Compound, Symmetry, Case, Method, Remark, Result, experimental value
monoclinic MgCd₂BiClI₂, "Pm, No. 6", -, r2SCAN, -, E_f -0.79 eV atom⁻¹, -
tetragonal Mg₆SnAl, "P4/mmm, No. 123", -, mBEEF, "doubtful: the k-mesh, or the interpolation on it, may be too coarse", mean density of states in a window of roughly ±0.2 eV centred on E_F 0.411 states/eV per atom, -
trigonal ZrReSe₃Te, "P3m1, No. 156", 4 GPa, HSE06, -, mean density of states in a window of roughly ±0.2 eV centred on E_F 0.374 states/eV per atom, -
trigonal Cs₂PdF₆, "P3̄m1, No. 164", 20 GPa, LDA, -, average electronic part of the relative permittivity 3.607; long-wavelength index of refraction (isotropic average) 1.899; birefringence (n_e − n_o) 0.008, -
orthorhombic Li₂MgI₄, "Cmmm, No. 65", -, r2SCAN, -, calculated band gap 4.03 eV, -
cubic Sc₆Al₂CO, "Fm3̄m, No. 225", -, WC, -, mean density of states in a window of roughly ±0.2 eV centred on E_F 0.482 states/eV per atom, -
rhombohedral Li₂NaInCl₆, "R3, No. 146", -, MACE-MPA-0 (machine-learned potential), -, elastic modulus C44 8.98 GPa; Poisson's ratio (Hill) 0.283; longitudinal sound velocity v_l (polycrystalline) 3.707 km s⁻¹; polycrystalline transverse sound velocity 2.040 km s⁻¹; elastic Debye temperature θ_D 238.5 K, -
triclinic AlSb₃Nb₄O₁₆, "P1, No. 1", -, PBEsol, doubtful: the cell isn't fully relaxed, incompressibility 47 GPa, -
BeO2, Pa-3, -, PET-OMat-S (machine-learned potential), without LO-TO splitting, highest optical phonon frequency at Γ 894 cm⁻¹, -
monoclinic NbOBr₂I, "C2/m, No. 12", -, r2SCAN-L, -, calculated band gap 0.94 eV, -
CuGaSeTe, Cc, -, evGW0@PBEsol, -, calculated smallest direct gap 0.917 eV, "CuGaSeTe (I-42d): band gap = 1.4 eV (film, optical transmittance and reflectance)"
Ba2SrPbSe4, P2/m, -, MS2, doubtful, hole conductivity effective mass (directional harmonic mean) 0.629 mₑ, -
hexagonal InYO₂, "P6₃/mmc, No. 194", -, HSE06, -, V/N 16.6 Å³/atom, -
hexagonal NbO (niobium monoxide), "P6̄m2, No. 187", -, MACE-MPA-0 (machine-learned potential), -, E_f -1.64 eV atom⁻¹, NbO (Pm-3m): formation enthalpy = -420 kJ/mol (298 K)
tetragonal K₂TeO₄ (potassium tellurate), "I4̄2m, No. 121", -, HSE06, -, calculated smallest direct gap 4.936 eV, -
tetragonal LiSrSb, "P4/nmm, No. 129", -, LDA, -, V/N 26.0 Å³/atom, LiSrSb (Pnma): volume = 27.29 Å³/atom (diffraction)
monoclinic Bi₃GaP₄, "Pm, No. 6", -, HSEsol+SOC, -, calculated band gap 0.00 eV, -
Mg4TeS2Se, Pmm2, -, r2SCAN, -, V/N 26.0 Å³/atom, -
hexagonal CaAgP, "P6₃/mmc, No. 194", -, HISS, -, calculated band gap 1.11 eV, -
orthorhombic CaTaO₃, "Imma, No. 74", -, PBEsol, -, mean density of states in a window of roughly ±0.4 eV centred on E_F 0.325 states/eV per atom, -
rhombohedral KBiSe₂, "R3m, No. 160", 3 GPa, r2SCAN, -, calculated smallest direct gap 1.788 eV, "KBiSe2 (alloy, Fm-3m) at ambient pressure: band gap = 0.84 eV (diffuse reflectance)"
orthorhombic TaNbNi, "Fmmm, No. 69", -, SevenNet-l3i5 (machine-learned potential), -, isotropic shear modulus μ (Hill approximation) 42.48 GPa; E_Hill 119.4 GPa; Poisson's ratio (Hill) 0.405; longitudinal sound velocity v_l (polycrystalline) 4.788 km s⁻¹; polycrystalline transverse sound velocity 1.911 km s⁻¹; elastic Debye temperature θ_D 256.7 K, -
cubic Ca₃PbF₈, "Pm3̄m, No. 221", ε_biax = +1.6% in the (001) plane, B3PW91, -, calculated band gap 6.78 eV, -
MoCu6Al, P4/mmm, on the lattice of MoNi6Al, rev-vdW-DF2, -, mean density of states in a window of roughly ±0.2 eV centred on E_F 0.669 states/eV per atom, -